Calculations on NiAs-type BiPt with PET-OMAD-S (machine-learned potential) (remark: without LO-TO splitting) yield a highest Γ-point phonon frequency of 167 cm⁻¹.
With DFT-r2SCAN, we obtain for Al$_2$Ga$_3$InP$_2$As$_4$ (P1, No. 1) a mean atomic volume of 22.8 Å^3/atom.
Calculations on NiAs-type CrTe (AFM stacking of FM (0001) layers) with DFT-PBE (remark: doubtful) yield a density of states within about 0.4 eV of the Fermi energy of 0.989 states/eV per atom and an E − E(FM start) of 90.24 meV per Cr atom.
With PBE+U, we obtain for GdPt2GeSi (P4/nmm) a net spin moment of 1.45 μB/atom.
Calculations on Ti5Al2C3 (R-3m) (+3% biaxial strain in the (0001) plane) with DFT (LDA) yield a density of states within about 0.2 eV of the Fermi energy of 0.310 states/eV per atom and an average of the two in-plane principal stresses (tension taken as positive) of 10.94 GPa.
With DFT-PBE, we obtain for CoRuMo$_2$ (P4/mmm, No. 123) a mean atomic volume of 13.9 Å^3/atom.
With SCAN, we obtain for MoCoBa$_2$O$_6$ (Fm$\bar{3}$m, No. 225) (biaxially strained by +2% in the (001) plane) a net spin moment of 0.30 μB/atom.
Calculations on FeRu (Pm$\bar{3}$m, No. 221) with WC yield a ΔE$_f$ of 0.20 eV atom⁻¹.
Calculations on Ni$_3$Pd$_2$Co$_3$ (Pm, No. 6) (biaxially strained by +2% in the (001) plane) with DFT-PBEsol yield a density of states within about 0.2 eV of the Fermi energy of 1.308 states/eV per atom, a spin polarization P close to the Fermi level of -75.44 % and a largest local magnetic moment (spin contribution) of 1.912 Bohr magnetons.
Calculations on Rb3TiF7 (P4/mbm) (on the lattice of Cs3TiF7) with PW91+SOC yield a calculated lowest direct bandgap of 3.208 eV.
With SevenNet-0+D3(BJ) (machine-learned potential), we obtain for BiSb$_3$SeTe$_5$ (Cm, No. 8) (biaxially strained by -4.5% in the (100) plane) a strain energy E$_s$ of 21.21 meV per atom and an average of the two in-plane principal stresses (tension taken as positive) of -2.447 GPa.
Calculations on ZrTaSe$_4$ (P$\bar{3}$m1, No. 164) (fixed TaMoSe$_4$ cell) with PBE+D3(BJ) yield a density of states within about 0.4 eV of the Fermi energy of 0.612 states/eV per atom.
Calculations on TiC (Fm$\bar{3}$m, No. 225) (fixed HfC cell) with DFT-PBEsol yield a density of states within about 0.2 eV of the Fermi energy of 0.177 states/eV per atom, a ⟨v$_F$⟩ of 5.293 10⁵ m/s, a shear modulus (VRH average) of 99.16 GPa, an E$_{VRH}$ of 223.4 GPa, an elastic constant C$_{11}$ of 183.3 GPa and an elastic constant C$_{12}$ of 57.98 GPa. In experiments on unstrained TiC (cubic, Fm-3m), the Young's modulus is 460 GPa (ceramic, approximate). In experiments on unstrained TiC (face centered cubic, Fm-3m), the shear modulus is 186 GPa.
Calculations on Sn$_4$Ni$_3$ (C2/m, No. 12) (biaxially strained by -3% in the (100) plane) with rSCAN yield a density of states within about 0.2 eV of the Fermi energy of 0.336 states/eV per atom.
With DFT-PBEsol, we obtain for NiHfGe$_2$Si$_2$ (C2, No. 5) a ΔE$_f$ of -0.15 eV atom⁻¹.
With DFT-PBEsol, we obtain for Fe3S4 (Fd-3m) a density of states within about 0.4 eV of the Fermi energy of 0.928 states/eV per atom, a spin polarization P close to the Fermi level of -35.33 % and a largest local magnetic moment (spin contribution) of 1.548 Bohr magnetons.
With PW91, we obtain for ZrVMnOs (F-43m) a density of states within about 0.4 eV of the Fermi energy of 0.493 states/eV per atom.
Calculations on ZrSnGe$_2$Se$_8$ (Pmm2, No. 25) (at 2 GPa) with PBE+D3(BJ) yield a density of states within about 0.4 eV of the Fermi energy of 0.452 states/eV per atom.
With PBE+U, we obtain for CrCs$_3$F$_6$ (Fm$\bar{3}$m, No. 225) a ΔE$_f$ of -3.09 eV atom⁻¹.
With PET-MAD-S 1.6 (machine-learned potential), we obtain for Ga$_4$In$_4$P$_5$As$_3$ (P1, No. 1) a bulk modulus B$_0$ of 66 GPa.
With DFT-PBE, we obtain for NiCo$_2$FeB$_4$ (Pm, No. 6) (ε$_{biax}$ = -4.5% in the (100) plane, all other strains zero) (remark: doubtful) a strain energy E$_s$ of 73.78 meV per atom.
Calculations on Li2BaI4 (P-42m) with DFT-PBE (remark: without LO-TO splitting) yield a highest Γ-point phonon frequency of 277 cm⁻¹.
Calculations on Al$_2$ZnNiBe$_2$ (Pm, No. 6) with rSCAN yield a density of states within about 0.4 eV of the Fermi energy of 0.306 states/eV per atom.
Calculations on TiBaO$_3$ (Amm2, No. 38) with revPBE (remark: without LO-TO splitting) yield a highest Γ-point phonon frequency of 575 cm⁻¹. In the lab, it shows a highest zone-centre phonon of 532 cm⁻¹ (Raman scattering).
With DFT-PBEsol, we obtain for In (P6/mmm, No. 191) a mean atomic volume of 26.3 Å^3/atom. Experiment gives In (I4/mmm) a volume of 26.14 Å³/atom (diffraction).
Calculations on ZrRuSr$_2$O$_6$ (P4/mmm, No. 123) with MACE-MPA-0 (machine-learned potential) yield a frequency of the lowest Γ-point optical mode (negative values denote imaginary frequencies) of -79.24 cm⁻¹.
With HSEsol, we obtain for zircon-type LuVO4 (I41/amd) a calculated lowest direct bandgap of 4.343 eV. In experiments on it, the band gap is 3.79 eV (normal-incidence reflectance maximum).
Calculations on TaZrHf$_2$Si$_4$ (Pmm2, No. 25) with DFT-r2SCAN yield a calculated band gap of 0.00 eV.
Calculations on NiPtFeMo (P4mm, No. 99) with DFT-PBE yield a mean atomic volume of 13.6 Å^3/atom.
With DFT-PBEsol, we obtain for Sc2InGaSe6 (R3) an average electron effective mass of 0.43 m_e.
With GW (G0W0 from PBEsol), we obtain for wurtzite GaP a calculated band gap of 2.09 eV. Experiment gives GaP (wurtzite, P63mc) a band gap of 2.13 eV (nanostructure, 4 K).
Calculations on SnZrO$_4$ (Cmmm, No. 65) with PW91 yield an average electron effective mass of 0.37 m_e.